DFT results

## BaGa₂Se₆Si (space group No. 1)
PBE results
computed smallest direct band-gap energy Eg,dir: 2.18 eV
experiment: BaGa2Se6Si (alloy, R3): band gap = 2.88 eV

## Sb₂Se₆SnTl₂ (space group No. 147)
r2SCAN+rVV10 results
mean atomic volume: 29.8 Å³/atom

## Cl₃CsSr (space group No. 63)
r2SCAN+rVV10 results
computed band gap Eg: 5.94 eV

## ZrPt2Zn (space group Fm-3m)
r2SCAN results
mean atomic volume: 16.6 Å³/atom

## BaSnS2 (space group P21/c)
r2SCAN+rVV10 results
mean atomic volume: 28.2 Å³/atom
experiment: volume = 28.57 Å³/atom (diffraction)

## YAuSb (space group P63/mmc)
r2SCAN results
total magnetic moment per atom: 0.00 μ_B/atom

## BeCZr (space group No. 194)
r2SCAN results
G-modulus: 205 GPa
modulus of elasticity: 467 GPa

## ordered Hg₀.₈Cd₀.₂S (space group No. 5)
DD-RSH-CAM with spin-orbit coupling results
computed band gap Eg: 2.67 eV

## Be₂N₂Zn (space group No. 139)
r2SCAN results
mean atomic volume: 10.1 Å³/atom

## VReCl6 (space group P-31c)
r2SCAN+U+rVV10 results
D_calc: 4.09 g cm⁻³
energy relative to the most stable decomposition products: 14 meV per atom

## O₂Ti (space group No. 227)
HSE06 results
formation energy from the elements: -3.15 eV/atom
experiment: O2Ti (phase not stated): formation enthalpy = -945.4 kJ/mol

## MgMnO₆Te (space group No. 149)
r2SCAN+U results
computed band gap Eg: 2.60 eV

## BeFeP₂V₂ (space group No. 115)
r2SCAN+rVV10 results
mean atomic volume: 10.9 Å³/atom

## Cl₂N₄Tc (space group No. 139)
r2SCAN+rVV10 results
D_calc: 3.24 g cm⁻³
energy relative to the most stable decomposition products: 5 meV per atom
atomization energy per atom: 4.48 eV/atom
density of states at the Fermi level: 0.24 per eV per atom

## BaO₆Ru₂ (space group No. 162)
r2SCAN+rVV10 results
maximum local magnetic moment: 1.38 μB
saturation magnetisation μ_0M_s: 0.00 T
energy advantage of parallel spin alignment over the best alternative arrangement: -255 meV per magnetic atom

## Br₆LaTl (space group No. 22)
r2SCAN+rVV10 results
formation energy from the elements: -1.31 eV/atom